formula, symmetry, functional, r2SCAN volume at 300 K including vibrational effects [Å^3/atom], lab value
Sc2BiGdO6, "Pmn2_1, orthorhombic", "r2SCAN, at 300 K with vibrations", 12.94, -
RaBaPo2, R-3m, "r2SCAN, at 300 K with vibrations", 49.38, -
Mg5B6O14, "P-1, triclinic", "r2SCAN, at 300 K with vibrations", 9.81, -
D022 niobium trialuminide, -, "r2SCAN, at 300 K with vibrations", 15.92, -
ZnLa2O2Cl4, "P-4m2, tetragonal", "r2SCAN+rVV10, at 300 K with vibrations", 21.00, -
hexagonal La2O3, P-3m1, "r2SCAN, at 300 K with vibrations", 16.67, La2O3 (Ia-3): volume = 18.62 Å³/atom (diffraction)
MnP2O6 (manganese(II) metaphosphate), "I-42m, tetragonal", "r2SCAN, at 300 K with vibrations", 20.37, MnP2O6 (C2/c): volume = 12.59 Å³/atom (diffraction)
AuLu2KO4, "P-3m1, trigonal", "r2SCAN+rVV10, at 300 K with vibrations", 15.35, -
InPtY, "P-62m, hexagonal", "r2SCAN, at 300 K with vibrations", 21.92, -
Bi2Y6Se5S7, "Pm, monoclinic", "r2SCAN+D4, at 300 K with vibrations", 28.38, -
Al2Ho, "Fd-3m, cubic", "r2SCAN, at 300 K with vibrations", 20.01, -
BeCN2, Cm, "r2SCAN+rVV10, at 300 K with vibrations", 9.14, -
GaCu2S2Br, "I-4m2, tetragonal", "r2SCAN+rVV10, at 300 K with vibrations", 19.77, -
Th2TiGeO8, I-4m2, "r2SCAN, at 300 K with vibrations", 14.73, -
ferruccite (sodium fluoroborate), -, "r2SCAN, at 300 K with vibrations", 12.21, volume = 12.11 Å³/atom (diffraction)